First-principles data

When MnS (F-43m) is measured, the volume is 21.95 Å³/atom (diffraction). At the GGA-PBE level, MnS in R-3m shows a volume of 16.9 Å³ per atom.